First-principles data

| formula | symmetry | case | measured | method | remark | highest phonon wavenumber at q = 0 (without LO–TO splitting) [cm-1] |
|---|---|---|---|---|---|---|
| Nb3TaC2As2 | P3m1 | on the lattice of TaNb3C2P2 | - | r2SCAN | without LO-TO splitting | 653 |
| Kr | Pm-3n | - | - | r2SCAN+D3(BJ) | without LO-TO splitting | 75 |
| LaRhH6 | R-3m | - | - | HSE06 | without LO-TO splitting | 2024 |
| ordered ZnSe0.5Te0.5 | R-3m | - | - | PBEsol | without LO-TO splitting | 168 |
| Co4WMoAl6 | I4/mmm | on the lattice of Ti6MoWCo4 | - | r2SCAN | without LO-TO splitting | 404 |
| Ag2GeSSe2 | Cmc21 | - | - | PET-OMat-S (machine-learned potential) | without LO-TO splitting | 310 |
| CuLuO2 | P6_3/mmc | -0.5% biaxial strain in the (10-10) plane | - | PBEsol | without LO-TO splitting | 748 |
| Ni2Y2Te | P-6m2 | -2% biaxial strain in the (0001) plane | - | r2SCAN | without LO-TO splitting | 272 |
| B2 IrAl | Pm-3m | +0.75% biaxial strain in the (110) plane | - | HSE06 | without LO-TO splitting | 296 |
| wurtzite cadmium(II) telluride | - | -1% uniaxial strain along [0001] | unstrained CdTe (F-43m): highest zone-centre phonon 141 cm⁻¹ (Raman scattering) | sX-LDA | without LO-TO splitting | 151 |
| TaW2Mo | Immm | at 4 GPa | - | PBEsol | without LO-TO splitting | 259 |
| Bi3Sc6TeSe2 | C2/m | - | - | SevenNet-0 (machine-learned potential) | without LO-TO splitting | 197 |
| Be2Si2PSb3 | C2 | - | - | PBEsol0+SOC | without LO-TO splitting | 580 |
| InCd2PN4 | Pmn2_1 | - | - | r2SCAN+D4 | without LO-TO splitting | 913 |
| ZnCuPtSr | R3m | +2.4% uniaxial strain along [1-100] | - | r2SCAN | without LO-TO splitting | 223 |
| PdTe5 | P2/m | +5.4% shear strain between [100] and [010] | - | PET-OMAD-S (machine-learned potential) | without LO-TO splitting | 164 |
| BaS2 | Immm | +2.4% biaxial strain in the (010) plane | BaS2 (C2/c): highest zone-centre phonon 474 cm⁻¹ (nanostructure, Raman) | HSE06 | without LO-TO splitting | 506 |
| orthorhombic diantimony triselenide | - | +2% uniaxial strain along [001] | Sb2Se3 (Pnma): highest zone-centre phonon 213 cm⁻¹ (at 300 K, by Raman spectroscopy, on a single crystal) | r2SCAN+D3(BJ) | without LO-TO splitting | 233 |
| anhydrous copper nitroprusside (CuFeC5N6O) | - | -1.2% biaxial strain in the (001) plane | - | r2SCAN | without LO-TO splitting | 2306 |
| CuRh2Nb | Fm-3m | - | - | HSE06 | without LO-TO splitting | 214 |
| Au2CuAl3 | P-3m1 | - | - | HSE06 | without LO-TO splitting | 272 |
| Cu4Hg | I4/m | - | - | PET-OMAD-S (machine-learned potential) | without LO-TO splitting | 200 |
| CdZn2MgCa | I-4m2 | - | - | PBEsol | without LO-TO splitting | 231 |
| AlInTe3 | C2/m | - | - | MACE-MPA-0+D3(BJ) (machine-learned potential) | without LO-TO splitting | 304 |